HSE06 run on Pb3S2Se in Cm, monoclinic, chlorine at the selenium position (site 2 of 2), 1 out of 6 finished: calculated maximum gap around the Fermi energy = 0.901 eV, calculated HOMO-LUMO gap = 0.000 eV
r2SCAN run on Ba2CdBi2 in Cmc21, neutral Ba vacancy (7-fold site), 30-atom cell finished: calculated maximum gap around the Fermi energy = 0.299 eV, calculated HOMO-LUMO gap = 0.000 eV
PBEsol+U run on YVO4 in Cmcm, Pb substituting for Y, 1 in 6 finished: calculated maximum gap around the Fermi energy = 2.334 eV, calculated HOMO-LUMO gap = 0.193 eV; vs observed: undoped YVO4 (I41/amd): optical gap = 4.0 eV (absorption edge, approximate)
r2SCAN0 run on Ag2ZnSiS4 in Pc finished: calculated maximum gap around the Fermi energy = 3.919 eV, calculated HOMO-LUMO gap = 3.919 eV; vs observed: optical gap = 3.28 eV
r2SCAN run on Al8P6AsSb in Amm2, neutral Sb interstitial, 32-atom cell (remark: doubtful: the cell, or its vacuum, may be too small for this result) finished: calculated maximum gap around the Fermi energy = 0.535 eV
DD-r2SCANH run on rhombohedral TaBiBa2O6 finished: calculated maximum gap around the Fermi energy = 4.157 eV, calculated HOMO-LUMO gap = 4.157 eV; vs observed: TaBiBa2O6 (R-3): band gap = 3.2 eV (film, 40 nm, optical absorption)
HSE06 run on MnLiCs2H6 in P-3m1, trigonal, oxygen at the hydrogen position, 16.7% O-doped finished: calculated maximum gap around the Fermi energy = 3.226 eV, calculated HOMO-LUMO gap = 3.226 eV, net magnetic moment of the simulation cell (spin only) = 3 μB, largest on-site spin moment = 2.315 μB
HSE06 run on AlGa6As7 in R3, rhombohedral, neutral gallium-on-arsenic antisite defect (site 3 of 3), periodic cell with 42 atoms finished: calculated maximum gap around the Fermi energy = 1.086 eV, calculated HOMO-LUMO gap = 0.000 eV
PBEsol run on monoclinic CaGe2O5, bismuth at the germanium position (4-fold site), 1 out of 8 (remark: doubtful: the moment doesn't fit the electron count, so bands are partly filled on this k-mesh) finished: calculated maximum gap around the Fermi energy = 0.966 eV, calculated HOMO-LUMO gap = 0.000 eV
LDA+U run on cation-ordered rock salt NbLi3O4, manganese at the lithium position, 1 out of 12 (remark: doubtful) finished: calculated maximum gap around the Fermi energy = 1.421 eV
r2SCAN run on Ta2O5 in Cmmm, Fe substituting for Ta, 1 in 8 finished: calculated maximum gap around the Fermi energy = 0.551 eV, calculated HOMO-LUMO gap = 0.551 eV; vs observed: undoped Ta2O5 (phase not stated): band gap = 3.9 eV
PBEsol run on B-V2O5 in C2/c, monoclinic, chlorine at the oxygen position (site 1 of 3), 3.33% Cl-doped (remark: doubtful: the moment doesn't fit the electron count, so bands are partly filled on this k-mesh) finished: calculated maximum gap around the Fermi energy = 1.266 eV, calculated HOMO-LUMO gap = 0.000 eV; vs observed: undoped V2O5 (Pmmn): band gap = 2.4 eV
HISS run on MgMnCr4Se8 in I-4m2, Ti substituting for Cr, 1 in 8 (remark: doubtful) finished: calculated maximum gap around the Fermi energy = 1.576 eV
HSEsol run on AsO2, bromine at the oxygen position (site 1 of 3) in a sheet, 1 out of 16 finished: calculated maximum gap around the Fermi energy = 2.312 eV, calculated HOMO-LUMO gap = 1.635 eV, net magnetic moment of the simulation cell (spin only) = 1 μB, largest on-site spin moment = 0.405 μB
LDA run on Tl2YLaS4 in P2/m, monoclinic finished: calculated maximum gap around the Fermi energy = 1.501 eV, calculated HOMO-LUMO gap = 1.501 eV
B3LYP run on Zn8S5Te3 in P3m1, Hg substituting for Zn (site 6 of 8), 1 in 32 finished: calculated maximum gap around the Fermi energy = 1.345 eV, calculated HOMO-LUMO gap = 1.345 eV
PBEsol run on powellite (MoCaO4), cobalt at the calcium position, 25% Co-doped (remark: doubtful) finished: calculated maximum gap around the Fermi energy = 0.755 eV; vs observed: undoped MoCaO4 (I41/a): band gap = 3.87 eV (powder, optical band gap)
HSE06 run on ordered ZnSe0.5Te0.5 in R3m, rhombohedral finished: calculated maximum gap around the Fermi energy = 1.443 eV, calculated HOMO-LUMO gap = 1.443 eV; vs observed: ZnSe0.5Te0.5 (alloy, F-43m): band gap = 2.3 eV
HSE06 run on As2S5 in Fdd2, orthorhombic, selenium at the sulfur position (next to 2 As), 1 out of 30 finished: calculated maximum gap around the Fermi energy = 3.057 eV, calculated HOMO-LUMO gap = 3.057 eV; vs observed: undoped As2S5 (amorphous): optical gap = 2.2 eV (optical absorption edge)
evGW@r2SCAN run on OsPbBaO6 in P312, trigonal finished: calculated maximum gap around the Fermi energy = 1.652 eV, calculated HOMO-LUMO gap = 1.652 eV
BEEF-vdW run on SnCuGd3S7 in P6_3, hexagonal finished: calculated maximum gap around the Fermi energy = 1.077 eV, calculated HOMO-LUMO gap = 1.077 eV
AM05 run on MgCa2BaSe4 in Cmcm, orthorhombic finished: calculated maximum gap around the Fermi energy = 1.898 eV, calculated HOMO-LUMO gap = 1.898 eV
HSE06 run on NbCsCl6 in R-3m, rhombohedral, tungsten at the niobium position, 1 out of 4 finished: calculated maximum gap around the Fermi energy = 1.476 eV, net magnetic moment of the simulation cell (spin only) = 1 μB, largest on-site spin moment = 0.777 μB
r2SCAN run on Si4C in C2, As substituting for C, 1 in 8 finished: calculated maximum gap around the Fermi energy = 0.705 eV, calculated HOMO-LUMO gap = 0.000 eV; vs observed: Si0.8C0.2 (alloy, amorphous): band gap = 2.0 eV (film, plasma-deposited from SiH4 and C2H4)